[AM05] CaI2 in P-3m1 (remark: it relaxed far from the starting structure): calculated E_gap = 3.9 eV; vs lab value: band gap 6.0 eV
[DFT-PBEsol] half-Heusler SnNiTi: calculated E_gap = 0.5 eV
[rev-vdW-DF2] rock-salt CsF in Fm-3m: calculated E_gap = 5.3 eV; vs lab value: band gap 9.8 eV (single crystal, direct)
[revTPSS] KOH in P21/c: calculated E_gap = 4.0 eV
[HSE06, corrected for spin-orbit coupling] spinel In2HgS4: calculated E_gap = 1.4 eV; vs lab value: band gap 2.0 eV (spinel, 300 K, direct, optical)
[r2SCAN with spin-orbit coupling] Sn3MgCs2Se8 in P212121, structure relaxed with r2SCAN+rVV10: calculated E_gap = 1.6 eV; vs lab value: band gap 1.92 eV (orthorhombic)
[evGW0] layered CoLiO2, structure optimized with r2SCAN+U: calculated E_gap = 3.4 eV
[DD-r2SCANH with spin-orbit coupling] ZnTe in F-43m, structure relaxed with r2SCAN+rVV10: calculated E_gap = 2.3 eV; vs lab value: band gap 2.2 eV (approximate)
[B3LYP] Sr2(VO)3(SeO3)5 in Pnma: calculated E_gap = 4.2 eV
[B3LYP] KTiO(AsO4) in Pna21: calculated E_gap = 5.2 eV; vs lab value: optical gap 3.15 eV (along c, polarized transmission)
[DFT-r2SCAN] cubic BaZrO3 in Pm-3m: calculated E_gap = 3.7 eV; vs lab value: band gap 4.8 eV (cubic perovskite, powder, UV-visible spectroscopy)
[r2SCAN0] Ba2SmInTe5 in Cmc21, on the r2SCAN+rVV10 structure (remark: 4f levels left out): calculated E_gap = 2.2 eV
[QSGW] weissbergite (TlSbS2) in P-1, on the r2SCAN+rVV10 structure: calculated E_gap = 2.4 eV; vs lab value: band gap 1.56 eV (300 K, indirect, reflectivity)
[rVV10] K2SiO3 in P21/c: calculated E_gap = 3.6 eV
[DFT-HSE06] Bi4Pd3Ce3 in I-43d: calculated E_gap = 0.0 eV
[DFT-r2SCAN] pyrite-type ZnS2: calculated E_gap = 1.8 eV; vs lab value: band gap 2.7 eV
[HSE06+D3] α-MoMnO4 (remark: D3 may have made this false): calculated E_gap = 3.6 eV
[r2SCAN+rVV10] pyrite-type RuS2 in Pa-3: calculated E_gap = 0.8 eV; vs lab value: band gap 1.4 eV (laurite, approximate value)
[optB86b-vdW] KAl3(SO4)2(OH)6 in R-3m: calculated E_gap = 5.7 eV
[BEEF-vdW] Zn2PN3 in Cmc21: calculated E_gap = 2.5 eV; vs lab value: optical gap 3.7 eV (at an unstated temperature, by diffuse reflectance spectroscopy, on a powder)
[HSEsol] GaMo4S8 in F-43m: calculated E_gap = 0.8 eV
[DFT-HSE06] ZnLiN in F-43m: calculated E_gap = 1.9 eV; vs lab value: band gap 1.98 eV (photoacoustic spectroscopy)
[B3LYP] CaAl2Si2O7(OH)2·H2O in Cmcm: calculated E_gap = 7.4 eV
[mTASK] Li4GeS4 in Pnma, using the r²SCAN-relaxed structure: calculated E_gap = 4.1 eV; vs lab value: band gap 4.13 eV (orthorhombic)